Calculated properties

Al4P2AsSb (R3m) by MACE-MPA-0+D3(BJ) (machine-learned potential) => bulk modulus 86 GPa
BiSbSTe2, two-dimensional structure by PET-MAD-S 1.6 (machine-learned potential) => formation energy -0.3 eV/atom
L12 ScIn3 by PBEsol => bulk modulus 66 GPa
Mo4InSe8 (F-43m), -1.5% axial strain in the [110] direction by PBEsol (remark: doubtful: the cells may differ in a second way, such as a distortion that only some of them made, so their differences needn't come from the stated change) => magnetic moment 0.1 μB/atom
lanthanum monoselenide (LaSe) (Fm-3m), same cell size and shape as LaS by PBE => density of states within about 0.2 eV of the Fermi level 0.543 states/eV per atom, mean Fermi velocity 7.374 10⁵ m/s
Ba3SrTa2O9 (P-3m1), (11-20) plane strained biaxially by -2% by PBEsol => lattice constant a 5.877 Å, lattice constant c 7.424 Å, density 7.390 g/cm³, mean distance to the nearest neighbour 2.165 Å, shortest distance from Ba to its first shell of neighbours 2.821 Å, longest distance from Ba to its first shell of neighbours 3.024 Å [observed: unstrained Ba3SrTa2O9 (P-3m1): a = 5.95, c = 7.47 Å (powder)]
Ca2TiVO6 (P4/mmm), same cell size and shape as Sr2TiVO6 by SCAN => magnetic moment 0.1 μB/atom
Heusler Co2VSi by LDA => magnetic moment 0.5 μB/atom
Hf2TaNbC4 (Imma), Imma-ordered, unlike-pair fraction 46% by WC => density of states within about 0.4 eV of the Fermi level 0.282 states/eV per atom
Cd3Br4Cl2 (P-1), -1.2% biaxial strain in the (100) plane by LDA (remark: doubtful) => hole mass (harmonic mean over directions) 1.011 m_e
Cd2AsCl (P3m1) by AM05 (remark: without LO-TO splitting) => highest zone-center phonon 219 cm-1
BaNCTeCl (P21/m) by mBJ => electron effective mass 1.91 m_e
LaTiAl2O6 (P4/nbm) by PBEsol => calculated band gap 0.0 eV
InAl2N3 (Cc), (001) plane strained biaxially by -2.25% by PBEsol => volume 12 Å³/atom
Mg3ZnO4 (Pm-3m), +1% axial strain in the [110] direction by PBE+D3 => calculated band gap 2.0 eV
Hg4ZnS5 (R3m), (10-10) plane strained biaxially by -2.4% by PBE+D3 => calculated band gap 0.0 eV
CuZn3O4 (P3m1), same cell size and shape as CdZn3O4 by PBE => magnetic moment 0.1 μB/atom
MgZn2S2Se (P3m1) by optB88-vdW (remark: doubtful: it includes the strain energy of another functional's geometry) => formation energy -1.1 eV/atom
NbMn (R-3m), shear strain of +4.5% between the [1-100] and [0001] directions by LDA => density of states within about 0.2 eV of the Fermi level 0.944 states/eV per atom, mean Fermi velocity 4.761 10⁵ m/s, energy relative to the unstrained cell 1.362 meV/atom, shear stress 0.693 GPa
HfZrTi2Re8 (P3m1) by PET-OMat-S (machine-learned potential) => lowest optical phonon at the zone centre (negative if imaginary) 66.21 cm⁻¹
bismuth selenochloride (BiSeCl) (Pnma), P = 4.5 GPa by PBE => volume 26 Å³/atom
WGeSi (Cm), +2.4% axial strain along [100] at fixed cross-section by PBEsol => density of states within about 0.2 eV of the Fermi level 0.187 states/eV per atom, energy relative to the unstrained cell 10.88 meV/atom, uniaxial stress, positive in tension 9.848 GPa
wurtzite magnesium telluride, (0001) plane strained biaxially by +1% by r²SCAN => hole mass (harmonic mean over directions) 0.452 m_e, energy relative to the unstrained cell 1.362 meV/atom, mean in-plane stress, positive in tension 0.663 GPa
NbMoGe2Si2 (Pm), +1.5% biaxial strain in (001), no Poisson relaxation by r²SCAN => mean distance to the nearest neighbour 2.583 Å, shortest distance from Mo to its first shell of neighbours 2.561 Å, longest distance from Mo to its first shell of neighbours 2.772 Å
NaSrMnF6 (C2/c) by r²SCAN => largest spin moment on one atom 3.740 μB
In2Al4N3Sb3 (P3m1) by r2SCAN+rVV10 => volume 19 Å³/atom
AgCuGa2Se4 (I-4), -2.25% axial strain along [110] at fixed cross-section by PBEsol (remark: doubtful: the gap is so narrow that the bands may be inverted) => hole mass (harmonic mean over directions) 0.104 m_e
In3GaN4 (Cm), +2.4% biaxial strain in (001), no Poisson relaxation by r²SCAN (remark: doubtful: so small a gap may close between the k-points) => calculated band gap 0.0 eV
RbK2Mn2F7 (I4/mmm), +1% biaxial strain in the (001) plane by vdW-DF (remark: not the ground state) => electron effective mass 2.98 m_e
zinc-blende ZnSe (F-43m), (001) plane strained biaxially by +1% by PBEsol (remark: doubtful) => static dielectric constant 10 [observed: unstrained ZnSe (F-43m): static permittivity 9.2 (300 K)]
Hf2WSiO8 (I-4m2) by r²SCAN => volume 12 Å³/atom
pyrite-type magnesium ditelluride by PBEsol => lowest optical phonon at the zone centre (negative if imaginary) 52.87 cm⁻¹, birefringence (extraordinary less ordinary index) 0.000